DFT results

RhNbO4 in I41md, (110) surface, 11.9 Å film | DFT-HSE06 | conduction band minimum below the vacuum level: 5.38 eV
PdSeO3, Pd(Se)[0] in a sheet, 40 atoms per supercell | DFT-r2SCAN (remark: doubtful) | conduction band minimum below the vacuum level: 4.71 eV
(100) AgSbS surface in Pnma, No. 62, 18.5-Å-thick slab | mBEEF | conduction band minimum below the vacuum level: 4.42 eV
(11-20) Pb3CdSnS5 surface in R3m, No. 160, 6.1-Å-thick slab | DFT-HSE06 | conduction band minimum below the vacuum level: 3.96 eV
(10-11) BaZn2Bi2 surface in P-3m1, No. 164, 3.6-Å-thick slab | r2SCAN+SOC | conduction band minimum below the vacuum level: 3.53 eV
(10-10) AgCuF6 surface in R-3, No. 148, 4.5-Å-thick slab | DFT-PBEsol | conduction band minimum below the vacuum level: 8.23 eV
(110) InP surface, 18.7-Å-thick slab | HSE12s | conduction band minimum below the vacuum level: 3.93 eV; vs measured: electron affinity = 4.4 eV ((110) face, derived from the photoelectric threshold)
(100) Cd4ZnS4Te surface in I-4m2, No. 119, 6.2-Å-thick slab | DFT-r2SCAN | conduction band minimum below the vacuum level: 3.88 eV
InGaSTe, sheet | HISS (remark: doubtful) | conduction band minimum below the vacuum level: 4.68 eV
(100) RbCaCl3 surface in P4/mbm, No. 127, 11.0-Å-thick slab | DFT-HSE06 | conduction band minimum below the vacuum level: 1.89 eV
(001) KHSeO3 surface in P-1, No. 2, 11.7-Å-thick slab | DFT (LDA) | conduction band minimum below the vacuum level: 1.37 eV
(110) Pb3SnS2Se2 surface in P4/mmm, No. 123, 6.0-Å-thick slab | DFT-r2SCAN | conduction band minimum below the vacuum level: 2.78 eV